With r²SCAN, we obtain for CaO2Sr (space group P4/mmm) a calculated least direct gap of 3.86 eV.
Calculations on CuAu-ordered AlAs2Ga (space group P-4m2) with HSE06 yield a calculated least direct gap of 1.91 eV and a calculated band gap with spin-orbit coupling of 1.73 eV.
When Er3GaS6 (Cmc21) is measured, the band gap is 3.08 eV (powder, optical absorption edge). Calculations on Er3GaS6 (space group Cmc2_1) with HSE06 (remark: 4f levels left out) yield a calculated least direct gap of 3.12 eV.
With HSE06, we obtain for CsCuO (space group Cmcm) a calculated least direct gap of 2.27 eV.
With HSE06, we obtain for Li3O6SbZn2 (space group C2/m) a calculated least direct gap of 4.71 eV and a calculated band gap with spin-orbit coupling of 4.55 eV.
Experiment gives CdMnTe2 (alloy, F-43m) a band gap of 2.1 eV (293 K, optical absorption edge) and a band gap of 2.2 eV (293 K, optical absorption edge). Calculations on CdMnTe2 (space group R3m) with HSE06 yield a calculated least direct gap of 2.27 eV and a calculated band gap with spin-orbit coupling of 2.11 eV.
With HSE06, we obtain for Ba3O7Sr4 (space group R-3m) a calculated least direct gap of 4.05 eV.
With HSE06, we obtain for B2MgO6Sn (space group R-3) a calculated least direct gap of 5.93 eV and a calculated band gap with spin-orbit coupling of 5.84 eV.
With HSE06, we obtain for Ba3Bi2O8 (space group R-3m) a calculated least direct gap of 2.94 eV.
With HSE06, we obtain for sodium orthothioborate (Na3BS3) (space group C2/c) a calculated least direct gap of 3.72 eV.
With HSE06, we obtain for lead polonide (PbPo) (space group Fm-3m) a calculated least direct gap of 0.65 eV.
With HSE06, we obtain for KPZn (space group P6_3/mmc) a calculated least direct gap of 1.67 eV.
With HSE06, we obtain for NaO4ScZr (space group Pmc2_1) a calculated least direct gap of 5.49 eV.
Calculations on BaS3Te (space group Pnma) with HSE06 yield a calculated least direct gap of 2.91 eV.
Calculations on Ge2Mg6Si (space group Immm) with HSE06 yield a calculated least direct gap of 0.78 eV and a calculated band gap with spin-orbit coupling of 0.48 eV.
Calculations on half-Heusler ZrCoSb (space group F-43m) with HSE06 yield a calculated least direct gap of 2.53 eV.
With HSE06, we obtain for MnSe2Zn (space group R3m) a calculated least direct gap of 2.46 eV.
Calculations on silicon monotelluride (SiTe) (space group R3m) with HSE06 yield a calculated least direct gap of 0.37 eV.
With HSE06, we obtain for AlGaSb2 (space group P-4m2) a calculated least direct gap of 1.26 eV and a calculated band gap with spin-orbit coupling of 0.87 eV.
Calculations on SrAlSiN3 (space group P21) with HSE06 yield a calculated least direct gap of 4.75 eV and a calculated band gap with spin-orbit coupling of 4.61 eV.
With HSE06, we obtain for Cu2SSe3SiZn (space group Cm) a calculated least direct gap of 1.78 eV and a calculated band gap with spin-orbit coupling of 1.75 eV.
With HSE06, we obtain for yttrium disulfide (YS2) (space group C2/m) a calculated least direct gap of 3.13 eV.
With HSE06, we obtain for BaLi2P2 (space group I4/mmm) a calculated least direct gap of 0.89 eV.
Calculations on LiSnCl3 (space group R3c) with HSE06 yield a calculated least direct gap of 4.74 eV and a calculated band gap with spin-orbit coupling of 4.66 eV.